First-principles data

With r²SCAN, we obtain for monoclinic Mo$_2$S$_3$ (P2$_1$/m, no. 11) (+2.25% (001) biaxial strain) a volume per atom of 17 Å3/atom. Measurements on unstrained Mo2S3 (P21/m) find a volume of 16.48 Å³/atom (diffraction).
Calculations on triclinic ordered Pb$_2$CdO$_2$Br$_{0.5}$Cl$_{1.5}$ (P1, no. 1) (+0.75% (010) biaxial strain) with r2SCAN+rVV10 yield a volume per atom of 22 Å3/atom.
With HSE06+D3, we obtain for triclinic C$_{16}$H$_{24}$Cl$_2$N$_2$O$_4$ (P$\bar{1}$, no. 2) (+2% (001) biaxial strain) a volume per atom of 9 Å3/atom. Measurements on unstrained C16H24Cl2N2O4 (P-1) find a volume of 8.71 Å³/atom (100 K, diffraction).
Calculations on MnCo (P4/mmm) with SevenNet-0 (machine-learned potential) (remark: not the ground state) yield a volume per atom of 11 Å3/atom.
With GGA-PBEsol, we obtain for trigonal Cd$_5$CuO$_6$ (P31m, no. 157) a volume per atom of 15 Å3/atom.
Calculations on tetragonal Re$_3$FeCo$_4$ (I4/mmm, no. 139) with MACE-MPA-0 (machine-learned potential) yield a volume per atom of 12 Å3/atom.
With MACE-MPA-0 (machine-learned potential), we obtain for tetragonal TlRbLi$_2$Te$_2$ (P4mm, no. 99) a volume per atom of 32 Å3/atom.
With LDA, we obtain for rhombohedral ordered Sn$_{0.5}$Ge$_{0.5}$Se$_{0.5}$Te$_{0.5}$ (R3m, no. 160) (uniaxially strained by +3% along [0001]) a volume per atom of 26 Å3/atom.
Calculations on trigonal ordered Zr$_{0.75}$Ti$_{0.25}$Bi (P3m1, no. 156) with GGA-PBEsol yield a volume per atom of 25 Å3/atom.
Calculations on Ni5Pd2Zn (I4/mmm) with r²SCAN yield a volume per atom of 12 Å3/atom.
Calculations on monoclinic C$_3$H$_5$ClN$_2$Se (P2$_1$/c, no. 14) with r2SCAN+rVV10 yield a volume per atom of 13 Å3/atom.
Calculations on rhombohedral CoRu$_6$ (R$\bar{3}$m, no. 166) with MACE-MPA-0 (machine-learned potential) yield a volume per atom of 14 Å3/atom.
With GGA-PBEsol, we obtain for orthorhombic Y$_3$Pt (Cmcm, no. 63) (at 6 GPa) a volume per atom of 24 Å3/atom.
With GGA-PBEsol, we obtain for monoclinic PtPd$_2$Zn$_6$ (C2/m, no. 12) (-0.75% (001) biaxial strain) a volume per atom of 14 Å3/atom.
With PET-MAD-S 1.6 (machine-learned potential), we obtain for rhombohedral AuVS$_2$ (R$\bar{3}$m, no. 166) a volume per atom of 17 Å3/atom. As measured, AuVS2 (P63/mmc) has a volume of 16.49 Å³/atom (diffraction).
With PET-OMat-S (machine-learned potential), we obtain for monoclinic Ge$_2$Te$_5$ (C2/m, no. 12) a volume per atom of 34 Å3/atom.